DFT results

## Al2 Ga3 P3 Sb2 (Cm, #8), Ge at the P position (Ge_P) (site 2 of 2), 1 in 9
HSE06 results
calculated largest eigenvalue gap in the neighborhood of the Fermi level: 0.835 eV
calculated HOMO-LUMO gap: 0.000 eV

## Ge (P42/mnm), (101) surface, 9.7 Å film, hydrogen-capped
LDA results
E_vac − E_VBM: 5.10 eV

## orthorhombic PVO₄ (Cmcm, #63)
AM05 results
remark: not the ground state
maximum local spin moment: 1.886 μB
expt.: ordered moment 0.8 μB (for V, 2 K, neutron powder diffraction)

## (010) Al1 Ga1 N4 Sc2 surface (C2/m, #12), 4.6 Å film
HSE06 results
calculated band gap: 1.55 eV

## Cd4 Mg1 Se1 Te4 (Cm, #8), neutral vacant Te site (Va_Te) (site 2 of 4), 30-atom cell
r2SCAN results
calculated largest eigenvalue gap in the neighborhood of the Fermi level: 1.592 eV
calculated HOMO-LUMO gap: 1.592 eV

## La3Zn2 (I4/mmm), (101) surface, 11.0 Å film
LDA results
remark: doubtful: it includes the strain energy of another functional's geometry
surface energy γ: 1.09 J m⁻²

## KNa2Sb, (110) film, about 8 Å thick
HISS+SOC results
CBM depth below vacuum: 2.73 eV

## Ag2 Ca1 Zn2 (I4/mmm, #139)
r2SCAN results
length of lattice vector a: 4.225 Å
c lattice constant: 11.20 Å
density: 6.422 g/cm^3
mean nearest-neighbour distance: 2.679 Å
shortest interatomic distance: 2.449 Å

## Br1 O4 Rb1 (Pnma, #62), neutral vacant Br site (Va_Br), 48-atom cell, from the pure elements
HSE06 results
defect formation energy: 0.25 eV

## Mo4 Nb5 Ru1 (P4/mmm, #123)
HSE06 results
density of states within about 0.2 eV of the Fermi energy: 0.445 states/eV per atom

## (100) Mn1 Pt2 Zr1 surface (I-4m2, #119), 7.8 Å film
PBEsol results
magnetization M: 0.93 μ_B/atom

## Cs1 F6 Na1 Pb1 (P312, #149), In at the Pb position (In_Pb), 25% In
PBEsol results
calculated largest eigenvalue gap in the neighborhood of the Fermi level: 3.674 eV
calculated HOMO-LUMO gap: 0.000 eV

## Ni1 Pd1 Sb1 (F-43m, #216)
MACE-MPA-0 (machine-learned potential) results
single-crystal elastic constant C11: 133.4 GPa
single-crystal elastic constant C12: 100.5 GPa
single-crystal elastic constant C44: -6.28 GPa

## aluminum arsenide (AlAs), neutral interstitial O (Oᵢ), 32-atom cell, Al-rich
PBEsol results
defect formation energy: -1.66 eV

## Ag1 Ba2 Sr1 (R3m, #160), neutral vacant Ba site (Va_Ba) (3-fold site), 28-atom cell, from the pure elements
PBEsol results
defect formation energy: 0.71 eV

## Ge1 O5 Sn3 (P2₁, #4), neutral vacant Sn site (Va_Sn) (site 3 of 3), 36-atom cell, from the pure elements
PBEsol results
remark: doubtful: the cell isn't fully relaxed
defect formation energy: 2.27 eV

## (100) Al4 Co3 Ni2 Ru3 surface (P2/m, #10), 6.1 Å film
HSE06 results
calculated band gap: 0.00 eV

## potassium hexafluoroarsenate (KAsF₆) (C2/m, #12), (001) surface plane, 12.6 Å film
HSE12 results
CBM depth below vacuum: 2.77 eV

## Ag1 Cu2 Ru1, film, in (11-20) orientation,, about 8 Å thick, with Mg for the outermost Ag
r2SCAN results
magnetization M: 0.18 μ_B/atom

## Au8 Ba3 Sn3 (C2/m, #12)
PET-OMat-S (machine-learned potential) results
Hill-averaged shear modulus GH: 16.10 GPa
E_VRH: 43.81 GPa
Poisson's ratio (Hill): 0.360

## C3 Ti3 V1 (Cmcm, #63), neutral vacant C site (Va_C) (site 1 of 2), 28-atom cell, from the pure elements
optB88-vdW results
remark: doubtful: it includes the strain energy of another functional's geometry
defect formation energy: 2.48 eV

## As6 Bi1 K3 Se12 (P-3, #147), neutral Se on the As site (Se_As), 44-atom cell, from the pure elements
optB88-vdW results
remark: doubtful: it includes the strain energy of another functional's geometry
defect formation energy: 1.18 eV

## Bi1 La1 O2 Se1 (P2₁/m, #11)
HSE12s results
electron band mass: 0.76 m_0

## KIrSe2 (R-3m), (11-20) surface, 9.7 Å film
HSE06 results
CBM depth below vacuum: 2.98 eV